DFT results

* RbKAuP (space group Ama2): BEEF-vdW E_f -0.49 eV per atom
* cubic Cu₄RuTi (space group F4̄3m, No. 216): WC E_f -0.02 eV per atom
* tetragonal CsN3 (space group I4/mcm): r²SCAN E_f -0.19 eV per atom [measured: formation enthalpy = -9.915 kJ/mol, or -0.02569 eV/atom (thermochemical measurement)]
* cubic CuGeLa₂ (space group Fm3̄m, No. 225): HSE06 E_f -0.54 eV per atom
* monoclinic Cd₂ClI₂MgSb (space group Pm, No. 6): HSE06 E_f -0.79 eV per atom
* tetragonal AuIr₄PdZn₆ (space group I4/mmm, No. 139): optB88-vdW (remark: doubtful: it includes the strain energy of another functional's geometry) E_f -0.34 eV per atom
* orthorhombic MgO₄SnZn₂ (space group Pmm2, No. 25): r²SCAN E_f -1.67 eV per atom
* tetragonal Cl₄KO₂RbRu (space group I4̄m2, No. 119): LDA (remark: doubtful: it includes the strain energy of another functional's geometry) E_f -1.43 eV per atom